Simulation summary

Cs₂PdSe₂ (Immm)
functional: mBEEF
volume per atom: 33.8 Å³/atom

MoO₆Zn₃ (R3), (0001) in-plane biaxial strain of +1%
functional: DFT-r2SCAN
remark: without LO-TO splitting
ω_max(Γ): 808 cm-1

SbSeCl (P63mc)
functional: HSE06+D3(BJ)
calculated direct band gap: 1.362 eV

ordered Ba₀.₅Sr₀.₅SnN₂ (I4̄)
functional: rSCAN
remark: doubtful: the cell and its end members may not have kept one structure
energy relative to the composition-weighted average of BaSnN₂ and SrSnN₂ in their I4̄2d forms: 11.51 meV atom⁻¹

MgScSi₂ (P4/mmm)
functional: MS-B86bl
enthalpy of formation: -0.25 eV/atom

Ge₂PdRuSr (I4̄m2)
functional: HISS
calculated energy gap: 0.00 eV

Mg₂Pb₃Se₃Te₃Zn (P31m)
functional: DFT-PBEsol
bulk modulus B0: 39 GPa

C₅N₄ (R3c)
functional: MACE-MPA-0+D3(BJ) (machine-learned potential)
volume per atom: 20.3 Å³/atom

La3ZnIn2 (P4/mmm), +0.75% biaxial strain in the (001) plane
functional: DFT-r2SCAN
lowest zone-center optical phonon frequency (negative if imaginary): 59.16 cm-1

Al3InS4Se2 (Cm)
functional: DFT-PBEsol
bulk modulus B0: 26 GPa

Mo₂N₃TiZr₆ (C2/m)
functional: DFT-HSE06
volume per atom: 16.6 Å³/atom

HfS₂ (Fd3̄m)
functional: DFT (LDA)
calculated energy gap: 0.46 eV
measured: HfS2 (1T octahedral layered, P-3m1): band gap = 1.96 eV

InLi₂Na₃O₄ (C2)
functional: DFT-r2SCAN
volume per atom: 14.0 Å³/atom

Cd2InPN4 (Pmn21)
functional: EV93
remark: doubtful
direction-averaged optical dielectric constant: 6.148
mean long-wavelength refractive index: 2.479

H₂IRb (Pmmn)
functional: rVV10
remark: without LO-TO splitting
ω_max(Γ): 4204 cm-1

AgBiF4 (P4/mmm)
functional: DFT (LDA)
VRH shear modulus G: 27.16 GPa
Young's modulus E in the Hill approximation: 74.44 GPa
elastic constant C11: 155.9 GPa
elastic constant C12: 81.85 GPa
elastic constant C13: 68.86 GPa

CdHg2ZnTe4 (P-4m2), +1% biaxial strain in the (110) plane
functional: Stillinger-Weber (force field)
remark: without LO-TO splitting
ω_max(Γ): 254 cm-1

CrB-type ScSi (Cmcm), -1% uniaxial strain along [010]
functional: DFT-r2SCAN
remark: without LO-TO splitting
ω_max(Γ): 397 cm-1

VRh (Cmmm), +4.5% biaxial strain in the (100) plane, other dimensions held
functional: SevenNet-0 (machine-learned potential)
total energy per atom referenced to zero strain: 70.46 meV atom⁻¹
half-trace of the in-plane stress tensor (compression negative): 16.46 GPa

ordered PbS₀.₄Se₀.₆ (I4/mmm)
functional: DFT (LDA)
calculated direct band gap: 0.253 eV

Ni₂Si₂Y (I4/mmm)
functional: DFT-PBEsol
volume per atom: 14.5 Å³/atom
measured: volume = 14.97 Å³/atom (diffraction)

HfMg₃Sc₄ (P4/mmm)
functional: PET-OMat-S (machine-learned potential)
VRH shear modulus G: 28.86 GPa
Young's modulus E in the Hill approximation: 73.12 GPa
elastic constant C11: 94.65 GPa
elastic constant C12: 18.26 GPa
elastic constant C13: 43.56 GPa
elastic constant C33: 70.39 GPa

CdPb₅Se₃Te₃ (P3m1)
functional: PET-MAD-S 1.6 (machine-learned potential)
elastic constant C44: 27.69 GPa
Voigt-Reuss-Hill Poisson ratio ν_VRH: 0.336
longitudinal wave speed cL in a polycrystal: 2.905 km s⁻¹
vt (polycrystal): 1.444 km s⁻¹
Debye temperature from elastic constants: 153.6 K

CaCuNiSi (P6₃mc)
functional: PET-OMat-S (machine-learned potential)
remark: without LO-TO splitting
ω_max(Γ): 358 cm-1

MoSe₄Ti (P6̄m2)
functional: rVV10
enthalpy of formation: -0.76 eV/atom

GePtSn (F4̄3m), cell parameters taken from SnCoGe
functional: HISS
electronic DOS in a window of about ±0.2 eV centered on the Fermi energy: 0.268 states/eV per atom
mean carrier speed at the Fermi energy: 8.406 10⁵ m/s

Ag2HgGeSe2Te2 (Fmm2), +3% uniaxial strain along [100]
functional: DFT (LDA)
volume per atom: 28.1 Å³/atom

Sn₂YZn (P4/nmm), (001) in-plane biaxial strain of +1%
functional: MACE-MPA-0 (machine-learned potential)
total energy per atom referenced to zero strain: 1.631 meV atom⁻¹
half-trace of the in-plane stress tensor (compression negative): 1.088 GPa

BaCu₂O₂ (I4₁/amd)
functional: DFT-PBEsol
remark: doubtful
εs: 16.4

BInIrNi₂ (P4/mmm)
functional: DFT-PBEsol
elastic constant C33: 473.0 GPa
elastic constant C44: 24.75 GPa
intraband plasma frequency ωp (isotropic average): 4.008 eV
intraband plasma frequency ωp (E ∥ ab): 4.139 eV
ωp ∥ c: 3.733 eV
direction-averaged ρλ: 12.21 10⁻¹⁶ Ω m²

C15 NbCr2 (Fd-3m), -2.4% uniaxial strain along [110]
functional: WC
electronic DOS in a window of about ±0.2 eV centered on the Fermi energy: 1.145 states/eV per atom

PdSb₃Ta₂ (P4̄m2)
functional: PBEsol+DMFT
largest paramagnetic-state d-shell local moment at long times: 0.018 μB
max. instantaneous d moment: 0.767 μB
quasiparticle mass enhancement: 1.006